Simulation summary

At the r²SCAN+rVV10 level, AuVTe4 (C2/m, no. 12) shows a volume of 26.9 Å³ per atom.
At the r2SCAN level, Zr6AuBi (I4/mmm, no. 139) shows a volume of 22.5 Å³ per atom.
According to r²SCAN+rVV10, NaBiMgSe3 (P21/m, no. 11) has a volume of 24.2 Å³ per atom.
At the r2SCAN level, Na4Np3TaN8 (R-3m) shows a volume of 14.0 Å³ per atom.
At the r2SCAN level, NaTl (Cmcm, no. 63) shows a volume of 29.4 Å³ per atom. Experiment gives NaTl (Fd-3m) a volume of 26.19 Å³/atom (diffraction).
At the r2SCAN level, Hf6PdCu (I4/mmm) shows a volume of 19.7 Å³ per atom.
At the r2SCAN level, CsMgAlH6 (Imma, no. 74) shows a volume of 12.7 Å³ per atom.
At the r2SCAN level, Mg5Pt4Ga (P4/mmm, no. 123) shows a volume of 16.0 Å³ per atom.
At the r2SCAN level, Cu3MgTe4 (P-43m, no. 215) shows a volume of 24.7 Å³ per atom.
According to r2SCAN, Ta3Nb2V (C2/m, no. 12) has a volume of 17.5 Å³ per atom.
At the r2SCAN level, Sc2Rh5ZnB2 (P4/mbm, no. 127) shows a volume of 13.1 Å³ per atom.
At the r2SCAN level, Ru2FeAl (Fm-3m) shows a volume of 13.1 Å³ per atom.